{"compound": "(100)-oriented SnGa6 surface", "space_group": "P4/nbm, tetragonal", "system": "slab thickness = 8.6 Å", "method": "HSE", "remark": "doubtful", "density of states within about 0.2 eV of the Fermi energy [states/eV per atom]": 0.321}
{"compound": "Ir6ScSi4", "space_group": "P-6m2, hexagonal", "method": "r²SCAN", "density of states within about 0.4 eV of the Fermi energy [states/eV per atom]": 0.319}
{"compound": "VSe2N3Cl2", "space_group": "P-1, triclinic", "method": "r²SCAN+D3(BJ)", "remark": "doubtful", "conduction-band effective mass [m0]": 2.73}
{"compound": "Li2K2SeTe", "space_group": "P4mm, tetragonal", "system": "neutral Se monovacancy, 48 atoms per supercell, pure elements as reference", "method": "rev-vdW-DF2", "remark": "doubtful: it includes the strain energy of another functional's geometry", "formation enthalpy [eV]": 4.48}
{"compound": "parkerite-type Bi2Rh3Se2", "system": "Cl incorporated on the Se sublattice, 1/8 substitution", "method": "GGA-PBEsol", "density of states within about 0.4 eV of the Fermi energy [states/eV per atom]": 0.471}
{"compound": "SrZn2In", "space_group": "R3m", "system": "(11-20) surface, 4.4 Å film", "method": "vdW-DF3-opt1", "remark": "doubtful: it includes the strain energy of another functional's geometry", "surface energy γ [J/m2]": 0.82}
{"compound": "(110)-oriented BiInRh surface", "space_group": "F-43m, cubic", "system": "slab thickness = 20.5 Å", "method": "r²SCAN+SOC", "work function φ [eV]": 4.35}
{"compound": "(110)-oriented CoB surface", "space_group": "Pnma, orthorhombic", "system": "slab thickness = 5.2 Å", "method": "GGA-PBEsol", "work function φ [eV]": 5.23}
{"compound": "Ga2Ti2Mg", "space_group": "P4/mbm, tetragonal", "method": "HSE", "theoretical bandgap energy [eV]": 0.00}
{"compound": "Al4Cu2Nb3", "space_group": "C2/m, monoclinic", "method": "r²SCAN", "average distance between Nb and its 14 nearest neighbours [Å]": 2.877}
{"compound": "WZ InAs", "system": "Si incorporated on the In sublattice, 1/18 substitution", "method": "SOGGA", "theoretical HOMO-LUMO gap [eV]": 0.000}
{"compound": "stannite Ag2CdGeSe4", "space_group": "I-42m", "system": "Au substituting for Ag, 1 in 10", "method": "DFT-LDA", "theoretical HOMO-LUMO gap [eV]": 0.000}
{"compound": "IrAl3", "space_group": "P63/mmc", "method": "DFT-LDA", "density of states within about 0.4 eV of the Fermi energy [states/eV per atom]": 0.228}
{"compound": "LaPd4Sn2", "space_group": "P42/mnm", "system": "(100) surface, 4.0 Å film", "method": "GGA-PBEsol", "average nearest-neighbor distance [Å]": 2.686, "film thickness measured between the outermost atomic centers [Å]": 3.439, "minimum nearest-neighbour distance [Å]": 2.559}
{"compound": "Y8Sb3Te4S", "space_group": "R-3m", "system": "Ge substituting for Sb, 1 in 6", "method": "GGA-PBEsol", "density of states within about 0.4 eV of the Fermi energy [states/eV per atom]": 0.401}
{"compound": "D019 Ti3Sn", "space_group": "P63/mmc", "system": "Ga substituting for Sn, 1 in 6", "method": "GGA-PBEsol", "density of states within about 0.4 eV of the Fermi energy [states/eV per atom]": 1.160}
{"compound": "MoSi2-type AlCr2", "system": "Ti incorporated on the Cr sublattice, 1/18 substitution", "method": "DFT-LDA", "remark": "doubtful: it includes the strain energy of another functional's geometry", "substitution energy [eV]": 0.16}
{"compound": "YB2C2", "space_group": "I4/mcm, tetragonal", "system": "Sr incorporated on the Y sublattice, 1/8 substitution", "method": "BEEF-vdW", "density of states within about 0.4 eV of the Fermi energy [states/eV per atom]": 0.169}
{"compound": "AgAuCu4Ga2Te8", "space_group": "Imm2", "method": "r²SCAN+SOC", "remark": "doubtful: it includes the strain energy of another functional's geometry", "E_mix (ref. AuCu2GaTe4 and AgCu2GaTe4, both Amm2) [meV/atom]": -0.267}
{"compound": "Nb2NaKO6", "space_group": "Pm, monoclinic", "method": "r²SCAN", "theoretical maximum bandgap in the neighbourhood of the Fermi energy [eV]": 2.443, "theoretical HOMO-LUMO gap [eV]": 2.443}
{"compound": "La2Cu2GeSn", "space_group": "P-6m2", "system": "(11-20) surface, 4.4 Å film", "method": "DFT-LDA", "remark": "doubtful: the gap is so narrow that the bands may be crossed or inverted", "theoretical bandgap energy [eV]": 0.07}
{"compound": "MgBaF4", "space_group": "Cmc2_1, orthorhombic", "method": "r²SCAN", "theoretical bandgap energy [eV]": 8.00, "experiment": "optical gap = 9.5 eV (absorption onset from transmission and excitation spectra)"}
{"compound": "MnAg2GeS4", "space_group": "I-4, tetragonal", "method": "HSE", "theoretical maximum bandgap in the neighbourhood of the Fermi energy [eV]": 2.320, "theoretical HOMO-LUMO gap [eV]": 2.320, "max. atomic spin moment ms [μB]": 4.416}
{"compound": "PdTi4", "space_group": "I4/mmm, tetragonal", "system": "W incorporated on the Ti sublattice (next to 1 Pd and 13 Ti), 1/20 substitution", "method": "r²SCAN", "substitution energy [eV]": -0.36}